Formula	Space group	System	Theory	Formation energy per atom [eV atom⁻¹]	expt.
Bi2Se3	Fddd	-	r²SCAN+rVV10	-0.4	Bi2Se3 (R-3m): formation enthalpy -140.2 kJ/mol, or -0.2906 eV/atom (298 K)
Ti6ZnTe	Pm-3	-	r²SCAN	-0.2	-
SnReF8	Cmmm	-	r²SCAN	-2.4	-
SrCO3	R32	-	GGA-PBE	-2.3	SrCO3 (Pnma): formation enthalpy -1220.1 kJ/mol (298 K)
Li4IrN2	Immm	-	r²SCAN	-0.4	-
thiospinel ZnCo2S4	-	-	GGA-PBE	-0.5	-
TiCrB	P-62m	no spin	r²SCAN	-0.4	-
ScNbGa	I4/mmm	-	GGA-PBE	-0.4	-
MgB2O4	I-4	-	HSE	-2.6	-
LiBOF2	Pna21	-	GGA-PBE	-2.7	-
CsVMoCl6	P3m1	-	r²SCAN+rVV10	-1.7	-
LaSnGe	Cmcm	-	r²SCAN	-0.7	-
LiCl	P63/mmc	-	GGA-PBE	-1.9	LiCl (Fm-3m): formation enthalpy -408.3 kJ/mol (at 298 K)
Yb2Sn	P63/mmc	-	r²SCAN	-0.7	-
YPtBi	F-43m	-	r²SCAN	-1.2	-
PbCuO2	Imma	-	r²SCAN	-1.0	-
Na2SrSn4	Cmcm	-	GGA-PBE	-0.2	-
Li2AuCl3	R-3m	-	r²SCAN+rVV10	-1.5	-
Ba5Pt2Bi	I4/mcm	-	r²SCAN	-0.8	-
Mg2In	P-62m	-	r²SCAN	-0.1	-
CaNiIr	Imma	-	r²SCAN	-0.4	-
SrCu2As2	I4/mmm	-	HSEsol	-0.6	-
Cs2MnF5	I4mm	-	r²SCAN+U	-2.9	-
wolframite-type MnMoO4	P2/c	-	r²SCAN	-2.2	MnMoO4 (monoclinic, C2/m): formation enthalpy -1191.6 kJ/mol (298 K)
Sc2Pb	I4/mmm	-	r²SCAN	-0.5	-
ThNiSn	P63mc	-	r²SCAN	-0.6	-
TiMnSn4	P4/nbm	-	r²SCAN	-0.1	-
NaCa4Sb3	I4/mcm	-	GGA-PBE	-0.8	-
Ca2ReC2	Pnma	-	r²SCAN	-0.1	-
La2RuSn2	C2/m	-	r²SCAN	-0.7	-
AgAsSeS	Cc	-	r²SCAN	-0.1	-
Hf5BAs3	P63/mcm	-	r²SCAN+rVV10	-1.0	-